DFT results

A thin (11-20)-oriented layer of NiF3 (~10 Å thick, outermost F replaced by H) was studied in HSE06, where its computed VBM–CBM gap equals 1.38 eV. Within PBEsol0, SnGe3RuP4 (P1) is found to have a computed VBM–CBM gap of 2.37 eV. ZnCdSe2(11-20) (R3m) (d_slab = 8.3 Å) was studied in HSE06, where its computed VBM–CBM gap equals 2.51 eV. As measured, bulk ZnCdSe2 (alloy, F-43m) has a band gap of 2.1 eV (experimental value quoted from Adachi's 2009 compilation). Within HSE06, a two-dimensional (2D) nanosheet of Sc2STe2 (Cm) (layer count 2) is found to have a computed VBM–CBM gap of 0.67 eV. Within r2SCAN+rVV10, Ni2CoFe (P-3m1) is found to have a computed VBM–CBM gap of 0.00 eV. Within PBEsol+D3(BJ), SrCsSb (P4/nmm) is found to have a computed VBM–CBM gap of 1.18 eV. AlGa2AsS3 (Cm) was studied in LC-ωPBE, where its computed VBM–CBM gap equals 7.14 eV. Within HISS, ZnMg2N2(100) (C2/m) (d_slab = 9.3 Å) is found to have a computed VBM–CBM gap of 2.43 eV. NiMoTi2 (P4/mmm) was studied in HSE06, where its computed VBM–CBM gap equals 0.00 eV. Ga2BN2P (Imm2) was studied in DSH, where its computed VBM–CBM gap equals 2.28 eV. Within HISS, Cu21IrAg2 (P2/m) is found to have a computed VBM–CBM gap of 0.00 eV. Al2GaLa2Ge(11-20) (P-6m2) (d_slab = 4.3 Å) was studied in HSE06, where its computed VBM–CBM gap equals 0.00 eV. Within HSE06, NaS (I4/mmm) is found to have a computed VBM–CBM gap of 2.45 eV. NiIrCaP2(100) (I-4m2) (d_slab = 9.9 Å) was studied in optB88-vdW, where its computed VBM–CBM gap equals 0.00 eV. Within HISS, Mo2V(010) (P21/m) (d_slab = 10.9 Å) is found to have a computed VBM–CBM gap of 0.00 eV. PtCoFe(110) (I4mm) (d_slab = 9.5 Å) was studied in LDA, where its computed VBM–CBM gap equals 0.00 eV. A thin (100)-oriented layer of AgBa2 (~12 Å thick, outermost Ag replaced by Cd) was studied in PBEsol, where its computed VBM–CBM gap equals 0.00 eV. Within r2SCAN+rVV10, Ga2InHg3Te3I3 (P31m) is found to have a computed VBM–CBM gap of 1.21 eV. Within HSE06, MoW3C4 (Imm2) is found to have a computed VBM–CBM gap of 0.00 eV. Within sX-LDA, Li2TeS3(001) (P21/c) (d_slab = 11.5 Å) is found to have a computed VBM–CBM gap of 1.37 eV. In experiments on bulk Li2TeS3 (P21/c), the band gap is 1.95 eV (powder, diffuse reflectance). Sn6Ni4Y(100) (I-42m) (d_slab = 10.1 Å) was studied in r2SCAN, where its computed VBM–CBM gap equals 0.00 eV. Within r2SCAN, MoSi2-type Al2Os(001) (d_slab = 16.6 Å) is found to have a computed VBM–CBM gap of 0.00 eV. A thin (001)-oriented layer of Ir2Cr (~8 Å thick ({0001} of the parent hexagonal lattice), outermost Ir replaced by Co) was studied in PBEsol (remark: doubtful), where its computed VBM–CBM gap equals 0.00 eV. A thin (101)-oriented layer of Cr8Mo (~8 Å thick ({310} of the parent cubic lattice), outermost Cr replaced by W) was studied in HISS, where its computed VBM–CBM gap equals 0.00 eV.